Simulation summary

SiC (carborundum) (P6₃mc) by GGA-PBEsol -> atomic volume 10.3 Å^3/atom [experiment: SiC (R3m): volume = 10.33 Å³/atom (diffraction)]
Cd₂AsBr (R3̄m) by GGA-PBEsol -> electronic density of states near the Fermi level (within about 0.2 eV) 0.221 states/eV per atom, Fermi-surface average of vF 5.817 10⁵ m/s
Ta₂NbWC₄ (R3m) by GGA-PBEsol -> atomic volume 10.8 Å^3/atom
Ba₂PCl (R3̄m), -1.6% [112̄0] uniaxial strain by PET-OMat-S (machine-learned potential) -> strain energy per atom 1.227 meV per atom, longitudinal stress in uniaxial tension (+) or compression (−) -0.682 GPa
SnSiO₄ (Cmmm), (010) biaxial strain, ε∥ = +3%, ε⊥ = 0 by GGA-PBE -> calculated lowest direct bandgap 1.121 eV
TiSSe, ultrathin sheet by rSCAN (remark: doubtful: it includes the strain energy of another functional's geometry) -> heat of formation -1.39 eV/atom
MnFeCoNi₅ (Pmm2) by MEAM (force field) -> frequency of the lowest Γ-point optical mode (negative values denote imaginary frequencies) 140.6 cm-1
CdSbTe₃ (C2/m) by PBE+D3(BJ) -> lattice parameter a 7.170 Å, unit-cell parameter b 12.46 Å, c-axis lattice parameter 7.691 Å, theoretical density 6.261 g/cm^3, mean nearest-neighbour distance 2.788 Å, conventional unit cell angle β 107.7 degrees